First-principles data

We ran hybrid DFT (HSE06) on In$_3$AsSb$_2$ (space group I$\bar{4}$m2) ((001) in-plane biaxial strain of +2.25%) (remark: doubtful: the step to a band edge, which was taken from another method's bands, may not hold here) and found that its calculated band gap is 0.00 eV.
We ran DFT-PBEsol on ordered Ba$_{0.5}$Sr$_{0.5}$Hf$_{0.5}$Ti$_{0.5}$O$_3$ (space group P4/mmm) and found that its energy of formation is -3.31 eV/atom.
When Ti$_3$SeS$_2$ (space group P$\bar{6}$m2) (uniaxially strained by -0.5% along [0001]) is calculated with DFT-PBE, the energy relative to the unstrained cell is 0.380 meV/atom and the uniaxial stress, positive in tension is -1.300 GPa.
When AgCoW$_4$ (space group R$\bar{3}$m) is calculated with EAM (force field) (remark: doubtful: it relaxed to a cell whose proportions differ from the given one's by over 8%), the shear modulus (Hill average) is 58.09 GPa, the Young's modulus (Hill average) is 160.3 GPa, the elastic constant C11 is 355.8 GPa, the elastic constant C12 is 188.5 GPa, the elastic constant C13 is 166.1 GPa and the elastic constant C33 is 274.7 GPa.
We ran DFT-PBEsol on FeCrTe$_2$ (space group P$\bar{3}$m1) and found that its net moment is 1.00 μB/atom.
When Zr$_3$GeO$_8$ (space group I$\bar{4}$2m) (uniaxially strained by +1% along [100]) is calculated with rigid-ion Morse (force field), the energy relative to the unstrained cell is -25.21 meV/atom and the uniaxial stress, positive in tension is -5.253 GPa.
When NiAs-type magnesium telluride (space group P6$_3$/mmc) is calculated with WC, the calculated band gap is 0.85 eV. As measured, MgTe (phase not stated) has a band gap of 3.6 eV.
When CrPtO$_2$ (space group C2/m) (uniaxially strained by +3.6% along [001]) is calculated with DFT (LDA), the net moment is 0.00 μB/atom.
When NbHfN$_2$ (space group P$\bar{6}$m2) (pressurized to 15 GPa) is calculated with DFT-PBEsol, the change in volume is -4.315 %.
When ordered Si$_{0.5}$Ge$_{0.5}$ (space group Cc) is calculated with DFT-PBEsol, the volume is 21.4 Å³/atom.
When ordered CdSe$_{0.5}$S$_{0.25}$Te$_{0.25}$ (space group Pmm2) (ε = +3% along [100], all other strain components zero) is calculated with DFT-PBE, the energy relative to the unstrained cell is 4.924 meV/atom and the uniaxial stress, positive in tension is 1.947 GPa.
We ran r2SCAN+D3(BJ)-ATM on ordered In$_{0.5}$Ga$_{0.5}$Se (space group R3m) (remark: without LO-TO splitting) and found that its top optical phonon is 269 cm-1.
We ran DFT-PBE on NbVN$_2$ (space group Pmm2) (remark: doubtful: it includes the strain energy of another functional's geometry) and found that its energy of formation is -1.08 eV/atom.
When NiPtMnFe$_3$ (space group P4mm) is calculated with DFT-PBEsol (remark: doubtful), the density of states within about 0.2 eV of the Fermi level is 0.883 states/eV per atom, the spin polarisation near the Fermi level is -2.67 % and the largest spin moment on one atom is 2.625 μB.
When ordered ScGa$_{0.5}$Al$_{0.5}$O$_3$ (space group P$\bar{6}$m2) ((0001) in-plane biaxial strain of -2.4%) is calculated with DFT (r2SCAN), the mean electron mass is 0.60 m_e.
We ran GFN1-xTB (tight binding) on Bi2TeSe (space group P3m1) (-3% uniaxial strain along [1-100]) and found that its energy relative to the unstrained cell is 3.143 meV/atom and its uniaxial stress, positive in tension is -1.147 GPa.
When SnTiC2 (space group R-3m) (on the lattice of SnTiN2) is calculated with DFT (LDA), the density of states within about 0.2 eV of the Fermi level is 0.480 states/eV per atom and the mean Fermi velocity is 5.106 10⁵ m/s.
We ran DFT-PBEsol on Si$_6$C$_5$Ge (space group Cm) (uniaxially strained by +1.6% along [001]) and found that its density of states within about 0.4 eV of the Fermi level is 0.088 states/eV per atom, its energy relative to the unstrained cell is 2.467 meV/atom and its uniaxial stress, positive in tension is 4.259 GPa.
When a sheet of InTaPCl (ε$_{biax}$ = -1.5% in plane) is calculated with DFT-PBE (remark: without LO-TO splitting), the top optical phonon is 442 cm-1.
We ran DFT-PBEsol on rhombohedral BiFeO3 (space group R3c) (+1.2% biaxial strain in the (0001) plane) and found that its lattice constant a is 5.612 Å, its lattice constant c is 13.50 Å, its density is 8.468 g/cm³, its mean distance to the nearest neighbour is 2.017 Å, its shortest distance from Fe to its first shell of neighbours is 1.946 Å and its longest distance from Fe to its first shell of neighbours is 2.124 Å. Experiment gives unstrained BiFeO3 (rhombohedral R3c) a density of 8.33 g/cm³ (powder, X-ray density, XRD Rietveld). Experiment gives unstrained BiFeO3 (rhombohedral, R3c) a = 5.579, c = 13.872 Å (ceramic, traces of Bi2Fe4O9, XRD Rietveld refinement).
When ordered Ba$_{0.5}$Sr$_{0.5}$TiO$_3$ (space group P4mm) ((001) in-plane biaxial strain of +1.5%) is calculated with DFT-PBEsol, the calculated smallest direct gap is 2.011 eV. In experiments on Ba0.5Sr0.5TiO3 (alloy, Pm-3m), the smallest direct gap is 3.96 eV (film, optical transmittance).
When BiLiO$_2$ (space group P6$_3$/mmc) is calculated with SevenNet-l3i5 (machine-learned potential), the bulk modulus is 83 GPa.
We ran DFT (r2SCAN) on platinum ditelluride (space group P$\bar{3}$m1) and found that its density of states within about 0.2 eV of the Fermi level is 0.381 states/eV per atom and its mean Fermi velocity is 5.391 10⁵ m/s.
We ran GFN1-xTB (tight binding) on B$_2$NP (space group Cmm2) (pressurized to 3 GPa) and found that its lowest optical phonon at the zone centre (negative if imaginary) is -174.2 cm⁻¹.
When BaPbZr2O6 (space group Pmm2) (+6.75% shear strain between [001] and [100]) is calculated with DFT-PBE, the mean distance to the nearest neighbour is 2.171 Å, the shortest distance from Pb to its first shell of neighbours is 2.382 Å and the longest distance from Pb to its first shell of neighbours is 2.768 Å.
We ran Buckingham (force field) on anatase titanium dioxide (space group I4$_1$/amd) (uniaxially strained by +2% along [110]) and found that its volume is 11.4 Å³/atom. As measured, unstrained TiO2 (I41/amd) has a volume of 11.36 Å³/atom (diffraction).
We ran LAK on germanium carbide (space group Cm) and found that its density of states within about 0.2 eV of the Fermi level is 0.146 states/eV per atom.
When CuCdO$_2$ (space group P4/mmm) is calculated with PET-OMat-S (machine-learned potential), the shear modulus (Hill average) is 31.07 GPa, the Young's modulus (Hill average) is 86.78 GPa, the elastic constant C11 is 178.1 GPa, the elastic constant C12 is 118.8 GPa, the elastic constant C13 is 118.7 GPa and the elastic constant C33 is 190.6 GPa.
When Mg3P2 (space group Pn-3m) is calculated with DFT (r2SCAN), the density is 2.093 g/cm³, the mean distance to the nearest neighbour is 2.590 Å, the lattice constant a is 5.982 Å and the mean distance from the P site to its 6 nearest neighbours is 2.590 Å. In experiments on Mg3P2 (Pn-3m), a = 5.92 Å (diffraction). In experiments on Mg3P2 (cubic, anti-Mn2O3 type, Ia-3), the density is 2.06 g/cm³.
We ran vdW-DF2 on Ru$_2$BiKO$_6$ (space group P4/mmm) and found that its volume is 13.4 Å³/atom.
We ran DFT-PBEsol on SrBi2Ta2O9 (space group I4/mmm) (-2% biaxial strain in the (001) plane) and found that its mean electron mass is 0.40 m_e.
When sphalerite-type cadmium selenide is calculated with DFT-PBEsol, the shear modulus (Hill average) is 15.45 GPa, the Young's modulus (Hill average) is 42.18 GPa, the elastic constant C11 is 63.76 GPa, the elastic constant C12 is 46.18 GPa and the elastic constant C44 is 22.54 GPa. As measured, CdSe (F-43m) has a Young's modulus of 53 GPa (film, on GaSb (211)B substrate, nanoindentation). As measured, CdSe (P63mc) has a shear modulus of 15.3 GPa.